Simulation summary

compound, space group, case, expt., functional, remark, top zone-centre optical mode [cm^-1]
ordered Mg0.2Cd0.8O, No. 87, -, -, r²SCAN, without LO-TO splitting, 443
Cd3HgS2Te2, No. 156, under uniaxial strain of -1% in the [0001] direction, -, r²SCAN, without LO-TO splitting, 277
Zn2Ge2P3Sb, No. 5, under uniaxial strain of -2.4% in the [010] direction, -, PBEsol, without LO-TO splitting, 368
ordered Ba0.5Sr0.5Ga2, No. 216, -, -, MACE-MPA-0 (machine-learned potential), without LO-TO splitting, 127
ScZr4Zn, No. 65, at the lattice parameters of ScZr4Mg, -, PBEsol, without LO-TO splitting, 199
In7N3Sb4, No. 146, at 2 GPa, -, r²SCAN, without LO-TO splitting, 499
3R-WS2, R3m, +2.4% shear strain between [11-20] and [1-100], "WS2 (P63/mmc): highest zone-centre phonon 438 cm⁻¹ (at 300 K, by infrared reflectance, on a pressed pellet)", PET-OMat-S+D3(BJ) (machine-learned potential), without LO-TO splitting, 425
Al3B2P4Sb, No. 160, at the lattice parameters of Al3B2As4Sb, -, PBEsol, without LO-TO splitting, 675
LaTi3, No. 65, -, -, PBEsol, without LO-TO splitting, 215
BN, F-43m, +2% uniaxial strain along [001], "unstrained BN (zinc blende, F-43m): highest zone-centre phonon 1055 cm⁻¹ (UV Raman)", r²SCAN, without LO-TO splitting, 1031
CuAl2-type Ta2Ni, No. 140, -, -, r²SCAN, without LO-TO splitting, 343
MoNi, No. 51, at the lattice parameters of MoIr, -, r²SCAN, without LO-TO splitting, 176
ordered Si0.5Sn0.5O2, No. 14, -, -, r²SCAN, without LO-TO splitting, 851
LaAlGe, No. 109, -, "highest zone-centre phonon 353 cm⁻¹ (body-centred tetragonal, single crystal, 300 K, polarised Raman)", PBEsol, without LO-TO splitting, 358
Ra2ZrSnO6, No. 225, -, -, r²SCAN, without LO-TO splitting, 734
Sr2AuSb, No. 38, -, -, PET-OMat-S (machine-learned potential), without LO-TO splitting, 128